Simulation summary

Q: What does rev-vdW-DF2 give for wurtzite boron phosphide [P6_3mc, no. 186]?
A: The transverse elastic wave velocity in the polycrystal is 7.436 km s⁻¹ and the θD from elastic constants is 1067 K.
Measurements on BP (F-43m) find a Debye temperature of 985 K.

Q: What does DFT (PBE) give for ZrSiC2 [P3m1]?
A: The V/N is 14 Å³/atom.

Task: estimate the DFT-LDA result for LaRu3Si2 [P6/mmm, no. 191].
Answer: V/N 16 Å³/atom
As measured, LaRu3Si2 (P63/m) has a volume of 16.55 Å³/atom (diffraction).

Q: What does MACE-MPA-0 (machine-learned potential) give for titania (TiO2) [P3_121, no. 152] (uniaxial [0001] strain of -0.75%)?
A: The energy difference ΔE with respect to the unstrained lattice is 0.154 meV atom⁻¹ and the tension-positive uniaxial stress is -0.331 GPa.